Simulation summary

formula; symmetry; theory; result; experiment
ScFe6Ge6; P6/mmm; r2SCAN; K_0 133 GPa; -
grossular garnet Ca3Al2Si3O12; -; the Bethe-Salpeter equation (on r2SCAN's bands); "BSE binding energy of the lowest singlet exciton 0.831 eV; exciton singlet–triplet splitting 58.6 meV; f_osc (first bright exciton, optimal polarization) 0.67 per nm³; total oscillator strength of the first bright excitonic transition 0.67 per nm³; offset above S_1 of the lowest singlet exciton that is not optically dark 66 meV; energy separation from S_1 to the first bright excitonic state 457 meV"; -
argutite (germania); -; DD-RSH-CAM with spin-orbit coupling; theoretical E_g 5.23 eV; band gap 4.68 eV (rutile, 10 K, optical absorption)
In5SnSb3Te; P1, #1; r2SCAN+rVV10; mean atomic volume 35.2 Å^3/atom; -